Simulation summary

Si2S3Se (space group Cm) was studied in HSE12s+SOC, where its computed widest gap in the density of states around E_F equals 3.701 eV and its computed energy separation between the highest filled and lowest empty states equals 3.701 eV.

When undoped ZnS (2H, P63mc) is measured, the band gap is 3.91 eV (2 K, gap at Gamma). Within DFT-HSE06, Ag substituting for Zn in wurtzite ZnS (space group P63mc) (1 in 18) is found to have a computed widest gap in the density of states around E_F of 2.747 eV and a highest spin moment of any atom of 0.145 μB.

Within DFT-r2SCAN, a neutral O-site vacancy (VO) (site 11 of 12) in PbBi3Fe3TiO12 (space group P1, No. 1) (supercell of 40 atoms) (remark: not the ground state; doubtful) is found to have a computed widest gap in the density of states around E_F of 0.300 eV.

Ca4BiTe2I (space group I4/mmm, No. 139) was studied in DFT-HSE06, where its computed widest gap in the density of states around E_F equals 1.585 eV and its computed energy separation between the highest filled and lowest empty states equals 1.585 eV.

Experimentally, undoped Bi2Se3 (rhombohedral alpha, R-3m) has a band gap of 0.35 eV. Within RS-DDH, a substitutional Sc impurity at the Bi site (ScBi) in rhombohedral Bi2Se3 (on 1 of 14 sublattice sites) is found to have a computed widest gap in the density of states around E_F of 0.997 eV and a computed energy separation between the highest filled and lowest empty states of 0.997 eV.

Neutral H in an interstitial position (H_i) in Mo2S3Te (space group Pmm2, No. 25) (supercell of 24 atoms) was studied in DFT-HSE06 (remark: doubtful), where its computed widest gap in the density of states around E_F equals 0.392 eV.

In the lab, undoped SnTiO3 (R-3) shows a band gap of 1.82 eV (powder, diffuse reflectance). A substitutional Bi impurity at the Sn site (BiSn) in SnTiO3 (space group Pm, No. 6) (on 1 of 6 sublattice sites) was studied in DFT-PBEsol, where its computed widest gap in the density of states around E_F equals 1.213 eV and its computed energy separation between the highest filled and lowest empty states equals 0.000 eV.

A substitutional As impurity at the P site (AsP) (site 1 of 2) in NaP2SbS6 (space group P21, No. 4) (on 1 of 8 sublattice sites) was studied in DD-RSH-CAM, where its computed widest gap in the density of states around E_F equals 3.619 eV and its computed energy separation between the highest filled and lowest empty states equals 3.619 eV.

La2PbTiO6 (space group R3) was studied in DFT-r2SCAN, where its computed widest gap in the density of states around E_F equals 2.744 eV and its computed energy separation between the highest filled and lowest empty states equals 2.744 eV.

Within DFT-HSE06, a substitutional Sb impurity at the Ca site (SbCa) in CaCu3O4 (space group Cmmm, No. 65) (on 1 of 4 sublattice sites) (remark: doubtful: the moment doesn't fit the electron count, so bands are partly filled on this k-mesh) is found to have a computed widest gap in the density of states around E_F of 2.208 eV, a computed energy separation between the highest filled and lowest empty states of 0.000 eV, a total spin magnetic moment of the cell of 4 μB and a highest spin moment of any atom of 0.645 μB.

Within r²SCAN50, a substitutional As impurity at the O site (AsO) (next to 2 Ca and 4 Sr) in Sr3CaO4 (space group Pm-3m, No. 221) (on 1 of 16 sublattice sites) (remark: doubtful) is found to have a computed widest gap in the density of states around E_F of 3.834 eV.

A neutral Br-site vacancy (VBr) (site 2 of 2) in NaLiSn2Br6 (space group R3, No. 146) (supercell of 30 atoms) was studied in LC-ωPBE (remark: doubtful), where its computed widest gap in the density of states around E_F equals 5.456 eV.

A substitutional La impurity at the Sc site (LaSc) in KNa2ScBr6 (space group R3, No. 146) (on 1 of 4 sublattice sites) was studied in DFT-HSE06, where its computed widest gap in the density of states around E_F equals 4.844 eV and its computed energy separation between the highest filled and lowest empty states equals 4.844 eV.

Experimentally, undoped HfS3 (monoclinic P2_1/m, P21/m) has a band gap of 2.45 eV (single crystal, UV-VIS absorption). A substitutional Au impurity at the S site (AuS) (site 1 of 3) in HfS3 (space group P21/m, No. 11) (on 1 of 24 sublattice sites) was studied in r²SCAN+rVV10 (remark: doubtful), where its computed widest gap in the density of states around E_F equals 0.275 eV.

A substitutional Se impurity at the As site (SeAs) (next to 4 Al) in Ga3Al2As3Sb2 (space group C2, No. 5) (on 1 of 9 sublattice sites) was studied in DFT-HSE06, where its computed widest gap in the density of states around E_F equals 0.790 eV and its computed energy separation between the highest filled and lowest empty states equals 0.000 eV.

A substitutional S impurity at the P site (SP) in Ga4Al2N5P (space group Cm, No. 8) (on 1 of 6 sublattice sites) was studied in DFT-HSE06, where its computed widest gap in the density of states around E_F equals 0.730 eV and its computed energy separation between the highest filled and lowest empty states equals 0.000 eV.